Computed values

PBEsol run on Al5Cu2Co2Ir in C2/m finished: volume per atom = 13.4 Å³/atom
MACE-MPA-0 (machine-learned potential) run on T-NbYO4 finished: volume per atom = 13.0 Å³/atom [experiment: NbYO4 (C2/c): volume = 12.36 Å³/atom (diffraction)]
EAM (force field) run on Pt2Ti2Mg in P4/mbm (remark: doubtful: it relaxed to a cell whose proportions differ from the given one's by over 8%) finished: volume per atom = 17.8 Å³/atom
PET-OMAD-S (machine-learned potential) run on PtWNb6 in I4/mmm finished: volume per atom = 17.0 Å³/atom